K₂SrVB₅O₁₂ [#4] was studied in r²SCAN, where its cell volume per atom equals 13.1 A^3/atom. Measurements on it find a volume of 12.98 Å³/atom (296 K, diffraction). Within r²SCAN+U+rVV10, CsKCo₂Br₈ [#2] is found to have a cell volume per atom of 34.3 A^3/atom. FeOTe [#51] was studied in r²SCAN+rVV10, where its cell volume per atom equals 16.7 A^3/atom. Within r²SCAN, Ti₄SnSbN₂ [#187] is found to have a cell volume per atom of 14.5 A^3/atom. Within r²SCAN+rVV10, RbNaOsCl6 [C2] is found to have a cell volume per atom of 29.7 A^3/atom. Within r²SCAN, U2W2C3 [C2/m] is found to have a cell volume per atom of 14.4 A^3/atom. Within r²SCAN+rVV10, K₄NaCuAs₂ [#194] is found to have a cell volume per atom of 31.4 A^3/atom. DyAgPb [#186] was studied in r²SCAN, where its cell volume per atom equals 24.6 A^3/atom. LaPdGe [#187] was studied in r²SCAN, where its cell volume per atom equals 22.6 A^3/atom. Within r²SCAN+rVV10, Ba2Au2SbAs [P-6m2] is found to have a cell volume per atom of 28.9 A^3/atom. V₄P₃ [#12] was studied in r²SCAN, where its cell volume per atom equals 13.4 A^3/atom. SrYCuTe₃ [#63] was studied in r²SCAN+rVV10, where its cell volume per atom equals 29.4 A^3/atom.